[PBEsol] Ba₂Ti₃MnAs₄O₂ (Fmmm): volume = 18.9 Å³ per atom
[HSE12] InB3As4 (R3m), at 10 GPa: volume = 15.1 Å³ per atom
[r2SCAN] TiRh2Al (I4/mmm): volume = 14.0 Å³ per atom
[HSE03] In₄BSb₅ (Imm2), +1% biaxial strain parallel to (001): volume = 31.5 Å³ per atom
[PBEsol] Y₂Zn₄Al₃Ga (C222): volume = 17.7 Å³ per atom
[HSE06] YNi₃Cu₂ (P6/mmm), +0.75% biaxial strain parallel to (0001): volume = 14.0 Å³ per atom
[LDA] InGa₅BAs₇ (R3m): volume = 21.7 Å³ per atom
[PBEsol] YIn₅O₉ (Cm): volume = 12.5 Å³ per atom
[HSE06] MgZn₃S₂Se₂ (Pm): volume = 22.2 Å³ per atom
[r2SCAN] lanthanum oxytelluride (I4/mmm), +0.75% [110] uniaxial strain: volume = 22.5 Å³ per atom; vs expt.: unstrained La2O2Te (I4/mmm): volume 22.13 Å³/atom (diffraction)
[r2SCAN+D4] MgCd₃S₃Se (P3m1), at a pressure of 1 GPa: volume = 24.9 Å³ per atom
[B3PW91] KNaZn₂P₂ (P4mm): volume = 21.6 Å³ per atom